Calculations on LiCaN (Pnma, orthorhombic) ((001)-plane biaxial strain: +1%) with PBEsol yield an a of 8.497 Å, a unit-cell edge length b of 3.666 Å, a cell length c of 5.447 Å, a calculated density of 2.389 g/cm3, an average distance from each atom to its closest neighbor of 2.199 Å and a minimum first-shell distance around Li of 2.085 Å. Experimentally, LiCaN (Pnma) has a = 8.493, b = 3.682, c = 5.55 Å (powder X-ray diffraction, on the paper's own axes).

With MACE-MPA-0 (machine-learned potential), we obtain for LaYAl2O6 (P4/mmm) (at 5 GPa) a volume of 10.4 Å³ per atom.

With PBEsol, we obtain for NbVN2 (Pmm2) (remark: doubtful: it includes the strain energy of another functional's geometry) a formation energy from the elements of -1.25 eV atom⁻¹.

Calculations on BaSrTi2O6 (P4mm) (+2% biaxial strain in the (110) plane) with PET-OMAD-S (machine-learned potential) yield an E<sub>strain</sub> of 7.810 meV/atom and an average of the two in-plane principal stresses (tension taken as positive) of 4.933 GPa.

With PBEsol, we obtain for trigonal Li<sub>2</sub>ZrF<sub>6</sub> (remark: doubtful) an electron band mass of 4.77 m₀.

With PBE+rVV10L, we obtain for BAlN<sub>2</sub> (P3m1, trigonal) a theoretical minimum direct band gap of 4.905 eV.

Calculations on Al<sub>7</sub>As<sub>4</sub>Sb<sub>3</sub> (R3m, rhombohedral) (under biaxial strain of +1% in the (0001) plane, other dimensions fixed) with PET-OMAD-S (machine-learned potential) yield an E<sub>strain</sub> of 2.116 meV/atom and an average of the two in-plane principal stresses (tension taken as positive) of 1.311 GPa.

With r²SCAN, we obtain for WZrTi<sub>2</sub>Si<sub>8</sub> (Amm2, orthorhombic) a volume of 14.7 Å³ per atom.

With PBEsol, we obtain for SnPbSTe (R3m) a volume of 31.3 Å³ per atom.

With PBE, we obtain for NbPO5 (P4/nmm) (-3% biaxial strain in the (001) plane) an a of 6.286 Å, a cell length c of 4.411 Å, a calculated density of 3.885 g/cm3, an average distance from each atom to its closest neighbor of 1.591 Å, a minimum first-shell distance around O of 1.529 Å and a largest O–ligand distance in the first coordination shell of 1.746 Å.

Calculations on Cu2ScGaO4 (P-3m1) with MACE-MPA-0 (machine-learned potential) (remark: without LO-TO splitting) yield a top zone-centre optical mode of 680 cm⁻¹.

With PBE, we obtain for Mn<sub>6</sub>CuAlC<sub>2</sub> (P4/mmm, tetragonal) (remark: doubtful: it includes the strain energy of another functional's geometry) a formation energy from the elements of -0.07 eV atom⁻¹.

With PBE, we obtain for GaAl<sub>2</sub>PAs<sub>2</sub> (Cm, monoclinic) a hole effective mass (harmonic mean over directions) of 0.218 m₀.

With PBE+D4, we obtain for GaIn2SbAs2 (I-4m2) (remark: without LO-TO splitting) a top zone-centre optical mode of 237 cm⁻¹.

Calculations on B5P3AsSb (R3m) with PET-OMAD-S (machine-learned potential) yield a bulk elastic modulus of 141 GPa.

Calculations on CoFeNi2 (P4mm) (-2% uniaxial strain along [001]) with PBE yield a theoretical band-gap energy of 0.00 eV.